Crystal & Symmetry & Case & Theory & Remark & Result & measured \\
\hline
polydymite (Ni$_{3}$S$_{4}$) & - & +3% uniaxial strain parallel to [111] & PET-OMat-S (machine-learned potential) & - & mean atomic volume 15.1 Å³ per atom & unstrained Ni3S4 (Fd-3m): volume = 15.10 Å³/atom (diffraction) \\
AgZn & Pm-3m & lattice parameters set to MnZn values & PET-OMat-S (machine-learned potential) & without LO-TO splitting & highest Γ-point phonon frequency 217 cm^-1 & - \\
NaTiO2 & R-3m & - & LDA & - & density of states within about 0.2 eV of the Fermi energy 0.619 states/eV per atom; mean carrier speed at the Fermi energy 2.298 10⁵ m/s; maximum local spin moment 0.000 Bohr magnetons & - \\
NbSnO$_{4}$ & Cmmm & under 3 GPa & vdW-DF2 & - & density of states within about 0.2 eV of the Fermi energy 0.299 states/eV per atom & - \\
Au3NbSe4 & P-43m & - & PBE+D3(BJ)-ATM & - & mean atomic volume 27.1 Å³ per atom & - \\
NaScF$_{4}$ & R-3m & - & r2SCAN & - & lattice constant a 3.721 Å; c lattice constant 18.04 Å; crystal density 3.315 g/cm^3; mean distance to the closest neighbouring atom 2.127 Å & - \\
InTe & I4/mcm & (001) biaxial strain, ε = +3% & LDA & without LO-TO splitting & highest Γ-point phonon frequency 189 cm^-1 & - \\
SnSi$_{3}$O$_{8}$ & P2/m & - & PBEsol+D3(BJ) & - & hole effective mass m$_{h}$* harmonically averaged over directions 1.331 m_0 & - \\
ScCd2InO5 & P63/mmc & - & r2SCAN & - & mean atomic volume 14.5 Å³ per atom & - \\
LiAgF$_{2}$ & Pmn2$_{1}$ & - & PBE & - & mean atomic volume 13.5 Å³ per atom & - \\
VTaSi$_{2}$ & Pmmm & under 10 GPa & PET-OMAD-S (machine-learned potential) & - & mean atomic volume 13.3 Å³ per atom & - \\
CoPd & P3m1 & +2.4% uniaxial strain along [0001] & PBE & - & theoretical band gap E$_{g}$ 0.00 eV & unstrained Pd0.5Co0.5 (alloy): band gap = 0 eV (metallic, no gap) \\